Calculated properties

Compound & Symmetry & Case & Functional & Result & expt. \\
\hline
Hf$_{2}$ZrTiO$_{8}$ & Cmm2, No. 35 & +2.4% biaxial strain in the (001) plane, other dimensions held & r2SCAN+rVV10 & calculated electronic band gap 2.89 eV & - \\
Cs$_{2}$GeF$_{2}$Cl$_{4}$ & I4/mmm, No. 139 & - & r2SCAN+D3(BJ)-ATM & calculated electronic band gap 3.55 eV & - \\
Cu3Au-type Ni$_{3}$In & - & +2.4% uniaxial strain along [001] & r2SCAN+rVV10 & calculated electronic band gap 0.00 eV & unstrained Ni3In (P63/mmc): band gap = 0 eV (a metal, no gap) \\
SrTa$_{2}$Si$_{2}$C & P4/mmm, No. 123 & - & HSE & compression modulus 147 GPa & - \\
ScIrZn$_{2}$ & I4/mmm, No. 139 & - & r²SCAN & cell volume per atom 15.1 A^3/atom & - \\
VIr2Rh & P4/mmm & - & HSE & N(E) within ~0.4 eV of E$_{F}$ 0.372 states/eV per atom; highest zone-center phonon frequency of the computed cell 273.0 cm⁻¹; mixing energy relative to VIr$_{3}$ and VRh$_{3}$ in the Pm$\bar{3}$m structure -7.650 meV per atom & - \\
YAgSSe & R$\bar{3}$m, No. 166 & - & HSE & electron band mass 0.32 m_e & - \\
HfIrSn & F-43m & - & GGA-PBEsol & Debye temperature derived from elastic moduli 232.8 K & - \\
TiGeO$_{4}$ & Cmmm, No. 65 & - & HSE & calculated electronic band gap 2.90 eV & - \\
TiMoSeTe3 & P3m1 & - & DFT-LDA & N(E) within ~0.2 eV of E$_{F}$ 0.438 states/eV per atom & - \\
lithium ozonide (LiO$_{3}$) & Imm2, No. 44 & - & BLYP & cell volume per atom 10.3 A^3/atom & volume = 9.78 Å³/atom (diffraction) \\
Cu2CdGeSSe3 & Cm & at 3 GPa & HSE & calculated electronic band gap 1.20 eV & - \\
CuAgZnGeS$_{4}$ & I$\bar{4}$, No. 82 & - & DFT-LDA & C$_{33}$ 113.2 GPa; C$_{44}$ 41.29 GPa; Poisson's ratio (Hill) 0.343; aggregate compressional wave velocity V$_{P}$ 5.112 km/s; isotropic aggregate V$_{S}$ 2.501 km/s; Debye temperature derived from elastic moduli 313.6 K & - \\
MgAgAs-type LuNiSb & - & - & r²SCAN & lattice parameter a 6.225 angstrom; crystal density 9.789 g/cm^3; mean nearest-neighbour (NN) spacing 2.695 angstrom; average distance between Lu and its 4 nearest neighbours 2.695 angstrom & a = 6.219 Å (diffraction) \\
VCuZn$_{6}$ & P4/mmm, No. 123 & - & r2SCAN+rVV10 & cell volume per atom 13.2 A^3/atom & - \\
MoBr6 & R-3 & at 8 GPa & r2SCAN+rVV10 & lattice parameter a 5.888 angstrom; cell length c 16.21 angstrom; crystal density 5.888 g/cm^3; mean nearest-neighbour (NN) spacing 2.427 angstrom; min. Mo–1NN distance 2.427 angstrom; largest Mo–ligand distance in the first coordination shell 2.427 angstrom & - \\